B2 ScPt [Pm-3m] | r²SCAN+rVV10 | calculated band gap 0.00 eV [experimental value: band gap 0 eV (CsCl type, a metal, no gap)]
rhombohedral ordered Hf₀.₅Ti₀.₅C [R3̄m, #166], (101̄4) surface | RPBE | adsorption energy of whole N2 in RPBE -0.11 eV
orthorhombic YSc₂O₄ [Cmcm, #63] | r2SCAN meta-GGA | density 4.86 g/cm³ | energy above competing phases 32 meV/atom | cohesive energy 7.01 eV/atom | states at Fermi level 0.14 per eV per atom
orthorhombic Nb₆Sn₅ [Immm, #71] | RPBE (remark: −0.87 eV on another face) | adsorption energy of H by RPBE -1.20 eV
Bi₂Ir₂O₇ pyrochlore | GGA-PBEsol | calculated band gap 0.00 eV [experimental value: band gap 0 eV (a metal, no gap)]
cubic Ti₆PtSb [Pm3̄, #200], (111) surface | r2SCAN meta-GGA | work function 3.51 eV
monoclinic NaInW₂O₈ [P2/c, #13] | r2SCAN meta-GGA | elongation of the equilibrium shape 1.38 | flatness of the equilibrium shape 1.21 | share of the equilibrium shape on its main form of face 22 % | mean surface energy of the equilibrium shape 0.63 J/m² | formation energy of a 5 nm particle -2.200 eV per atom | sphericity of the equilibrium shape 0.90
monoclinic ordered Mg₀.₉₃₇₅Cd₀.₀₆₂₅Te₀.₅S₀.₅ [C2, #5] | HSEsol | volume 27.2 Å³ per atom
monoclinic Pd₃Bi₂S₂ [C2/m, #12], (001) surface | r2SCAN meta-GGA | work function 4.62 eV
low-temperature orthorhombic La₂NiO₄, Co at an interstitial site (Coᵢ) | r²SCAN+U | volume that one added Co atom takes up 17.9 Å³ | change of the cell's net moment with one Co atom added 1 μB
rhombohedral Pb₃CdSe₄ [R3̄m, #166], neutral vacancy on the Se sublattice (V_Se), Se-rich | r2SCAN meta-GGA | defect formation energy 2.48 eV
MgAl10O16 [Cm] | r2SCAN meta-GGA | volume 9.2 Å³ per atom
orthorhombic Cu₂ZnSiTe₂S₂ [Fmm2, #42], (111) surface | r²SCAN+rVV10 | surface energy 0.46 J/m²
orthorhombic La₂SnSb [Cmcm, #63], (010) surface | r2SCAN meta-GGA | work function 3.75 eV
cubic Zr₇N₈ [Fm3̄m, #225], (100) surface | r2SCAN meta-GGA (remark: on the Zr3N4 side of (100), next to N and Zr) | barrier to splitting gaseous H2 in r2SCAN 0.322 eV | barrier to splitting adsorbed H2 in r2SCAN 0.46 eV | transition-state energy for splitting H2 in r2SCAN 0.32 eV | energy of H2's fragments side by side in r2SCAN -0.43 eV
tetragonal ZnIn₂SnP₄ [I4̄, #82], (211) surface | r²SCAN+rVV10 | surface energy 1.03 J/m²